DFT results

Compound, Space group, System, Method, Remark, Computed E_gap [eV], experimental value
Zn2SO4, "P2/c, monoclinic", +0.75% biaxial strain in the (001) plane, PBE0@PBE, -, 4.28, -
ZrTa2NbN4, "Cmmm, orthorhombic", at 3 GPa, WC, -, 0.00, -
CuInSn, "I4mm, tetragonal", -, WC, -, 0.00, -
cubic MgTi2O4, -, -, GFN1-xTB (tight binding), -, 0.00, -
CdPbSeTe, "P3m1, trigonal", -, HSE06, -, 1.29, -
Ge3Si, "P-6m2, hexagonal", -, GW (G0W0 from PBE), "doubtful: the step to a band edge, which was taken from another method's bands, may not hold here", 0.59, -
cubic AlAs, -, -, GW (G0W0 from PBE), -, 2.14, "band gap = 2.16 eV (cubic, indirect)"
PbHgTe2, "P3m1, trigonal", -, vdW-DF-cx, -, 0.37, -
PbGe4Se2Te3, "Cm, monoclinic", -, PW91, -, 0.30, -
CdPbSSe, "R3m, rhombohedral", on the lattice of CdHgSSe, r2SCAN, -, 0.90, -
Ag2Cu2SeTe, "P4mm, tetragonal", on the lattice of Na2Cu2SeTe, HSE06, -, 0.00, -
ZnPb, "Pmma, orthorhombic", -, PBEsol, -, 0.00, -
KLuS2, "R-3m, rhombohedral", -, LDA (VWN)+SOC, -, 1.95, "optical gap = 4.03 eV (at room temperature, by photoluminescence excitation, on Eu-doped single-crystalline platelets)"
Sc4GaN5, I4/mmm, -, r2SCAN, -, 0.53, -
Re3Co3Pt2, "P-6m2, hexagonal", -, revTPSS, -, 0.00, -
IrPtSi4, "R-3m, rhombohedral", at 2 GPa, r2SCAN, -, 0.00, -